Simulation summary

CsTaCl2F4 (space group P42/mcm)
functional: r²SCAN shifted to the HSE06 gap
long-wavelength limit of the optical refractive index n_∞: 1.57
ion-clamped dielectric constant: 2.46
refractive index n (λ = 589 nm): 1.59
long-wavelength Δn: 0.061
optical anisotropy Δn (589 nm): 0.070
Abbe value: 39

CdSn4(PO4)6 (space group R-3)
functional: r²SCAN
volume: 13.2 Å³/atom

monoclinic Gd2WO6
functional: r²SCAN
volume: 13.2 Å³/atom

FrNaCdS2 (space group I-4m2)
functional: r²SCAN+rVV10
formation energy: -1.15 eV/atom

C40 TaSi2 (space group P6422)
functional: r²SCAN
Ta-site V_zz: 7.00 ×10²¹ V/m²
asymmetry parameter η of the Ta EFG tensor: 0.78
absolute value of the nuclear quadrupole coupling constant of tantalum: 536 MHz
highest Ta NQR frequency: 107 MHz
Si-site V_zz: -2.67 ×10²¹ V/m²
asymmetry parameter η of the Si EFG tensor: 0.49

Na3PaSn2Se6 (space group C2/m)
functional: r²SCAN+rVV10 shifted to the HSE06 gap
n(589 nm, E ⊥ ab): 2.74
n_a(589 nm): 3.45
refractive index n along [010] at λ = 589 nm: 3.45

Sr2(O2)F2 (space group C2/m)
functional: r²SCAN
average Bader volume per Sr atom: 16.7 Å3
average Bader volume per O atom: 13.4 Å3
average Bader volume per F atom: 16.3 Å3

KLi2AcAs2 (space group P-3m1)
functional: r²SCAN+rVV10
average electron effective mass: 0.75 mₑ

double perovskite Ba2MnMoO6
functional: r²SCAN+U
maximum integrated spin magnetization within an atomic sphere: 4.22 μ_B
measured: ordered moment 4.04 μB (cubic rock-salt-ordered double perovskite, powder, for Mn, neutron diffraction)

SrZrNbIr2 (space group I-4m2)
functional: r²SCAN
mean net atomic charge of Sr from Bader analysis: 1.35 e
mean net atomic charge of Zr from Bader analysis: 1.52 e
mean net atomic charge of Nb from Bader analysis: 1.06 e
mean net atomic charge of Ir from Bader analysis: -1.96 e

CsLiFe2Cl8 (space group C2/m)
functional: r²SCAN+U+rVV10
shortest Fe–Cl distance: 2.19 Å
shortest Li–Cl distance: 2.49 Å
shortest Cs–Cl distance: 3.45 Å

Nd2Ti3O8Cl2 (space group Pbcn)
functional: r²SCAN
conduction-band effective mass along c: 5.4 mₑ

Co2NiAl4 (space group R-3m)
functional: r²SCAN
cobalt 3d density of states at the Fermi energy per eV per cobalt atom: 0.68
nickel 3d density of states at the Fermi energy per eV per nickel atom: 0.27
aluminum 3p density of states at the Fermi energy per eV per aluminum atom: 0.19

AcGaNpO6 (space group P312)
functional: r²SCAN+U
energy above the convex hull: 24 meV per atom
calculated density: 7.76 g cm⁻³

BaRh2P2 (space group I4/mmm)
functional: r²SCAN
volume-specific absorption cross-section σ_abs/V of a small sphere in H₂O (400–700 nm): 17 μm²/μm³
volume-specific absorption cross-section σ_abs/V of a small sphere in H₂O (700–1350 nm): 9.9 μm²/μm³

Tl3V5O14 (space group P31m)
functional: HSE
theoretical band gap E_g: 2.92 eV